SnGeO2 in Cmc21, no. 36 was studied in rev-vdW-DF2, where its electron effective mass equals 0.44 m_0.
Within DFT (PBEsol), CaNi2P2 in I4/mmm, no. 139 is found to have a V/N of 13.8 A^3/atom.
Within SCAN, rock-salt HfN (remark: without LO-TO splitting) is found to have a highest optical phonon frequency at Γ of 497 1/cm.
A 2D sheet of Bi2InSbTe6 was studied in MS2 (remark: doubtful), where its CBM depth below vacuum equals 4.72 eV.
Bi2TeO6 in R-3, no. 148 was studied in MACE-MPA-0 (machine-learned potential), where its C44 equals 21.53 GPa, its Poisson's ratio ν_H in the Hill approximation equals 0.254, its polycrystalline longitudinal elastic wave velocity v_l equals 2.414 km/s, its isotropic aggregate V_S equals 1.386 km/s and its elastic Debye temperature θ_D equals 180.3 K.
YCd in Pm-3m (on the lattice of TmCd) was studied in MACE-MPA-0 (machine-learned potential) (remark: without LO-TO splitting), where its highest optical phonon frequency at Γ equals 124 1/cm.
Within DFT (PBE), BaSrZr2O6 in Amm2 (-1.5% biaxial strain in the (010) plane) (remark: doubtful) is found to have a strain energy E_s of 6.517 meV per atom.
Within DFT (PBEsol), GeSi2O6 in C2, no. 5 (remark: doubtful: it includes the strain energy of another functional's geometry) is found to have a ΔH_f of -2.46 eV atom⁻¹.
Within PET-OMat-S (machine-learned potential), MgSnN2 in P-6m2, no. 187 is found to have a lowest optical-branch frequency at the BZ center (negative for an imaginary mode) of 203.7 1/cm.
A 2D sheet of WTe2 was studied in DFT (PBEsol), where its IP equals 4.76 eV.
Mn3ZnF8 in P-42m, no. 111 was studied in PET-OMat-S (machine-learned potential), where its V/N equals 12.1 A^3/atom.
AgAu2 in Cmcm was studied in DFT (PBE), where its longest Ag–X distance (X = first-shell neighbor) equals 2.945 angstrom.
ScAsSe2Te in R3m, no. 160 (constrained to the ScSbSe2Te lattice) was studied in PBE+D3(BJ), where its lowest optical-branch frequency at the BZ center (negative for an imaginary mode) equals 42.64 1/cm.
Ca3In in Fm-3m, no. 225 ((001)-plane biaxial strain: -2%) was studied in DFT (PBEsol), where its near-Fermi-level density of states (DOS, window half-width ≈ 0.2 eV) equals 0.717 states/eV per atom, its ⟨v_F⟩ equals 3.879 10⁵ m/s, its strain energy E_s equals 2.380 meV per atom and its direction-averaged in-plane stress σ_ip (positive for tension) equals -0.557 GPa.
MgSnO2 in Pm, no. 6 (at 2.5 GPa) was studied in PET-MAD-S 1.6+D3(BJ) (machine-learned potential), where its V/N equals 14.9 A^3/atom.
Ru3Ir2Co in P-3m1, no. 164 (+1.5% uniaxial strain parallel to [0001]) was studied in DFT (PBE), where its near-Fermi-level density of states (DOS, window half-width ≈ 0.2 eV) equals 1.066 states/eV per atom, its spin polarization around the Fermi energy equals -9.28 % and its highest spin moment of any atom equals 1.359 μB.
MoSiC2 in P3m1, no. 156 was studied in PET-MAD-S 1.6 (machine-learned potential), where its isotropic shear modulus μ (Hill approximation) equals 82.02 GPa, its Young's modulus (Voigt–Reuss–Hill average) equals 218.1 GPa, its C11 equals 355.5 GPa, its C12 equals 124.9 GPa, its C13 equals 127.2 GPa and its C33 equals 466.4 GPa.
Within HSE03, KBiSn2O6 in P4/mmm, no. 123 is found to have a theoretical lowest direct bandgap of 4.152 eV.
Within WC, HfZrO4 in P-4m2, no. 115 ((001)-plane biaxial strain: +0.5%) is found to have a strain energy E_s of 0.883 meV per atom and a direction-averaged in-plane stress σ_ip (positive for tension) of 2.880 GPa.
Zr5CN4 in R-3m, no. 166 was studied in DFT (PBEsol), where its a equals 3.239 angstrom, its c-axis lattice parameter equals 39.56 angstrom, its ρ_calc equals 7.262 g/cc, its nearest-neighbor distance averaged over all atoms equals 2.280 angstrom, its d_min(C–first shell) equals 2.289 angstrom and its longest C–X distance (X = first-shell neighbor) equals 2.289 angstrom.
Within PBE+D3(BJ), Ga3AlP2As2 in Cm (+0.75% uniaxial strain along [001]) is found to have a V/N of 21.9 A^3/atom.
CoPtSi4 in R-3m, no. 166 was studied in PET-OMat-S (machine-learned potential), where its isotropic shear modulus μ (Hill approximation) equals 41.74 GPa, its Young's modulus (Voigt–Reuss–Hill average) equals 114.7 GPa, its C11 equals 218.7 GPa, its C12 equals 114.1 GPa, its C13 equals 118.5 GPa and its C33 equals 229.1 GPa.
Ga3Al4PAs6 in Cm, no. 8 was studied in PET-MAD-S 1.6 (machine-learned potential), where its V/N equals 22.5 A^3/atom.
β-Si3N4 was studied in DFT (PBEsol), where its V/N equals 10.5 A^3/atom. When it is measured, the volume is 10.39 Å³/atom (200 K, diffraction).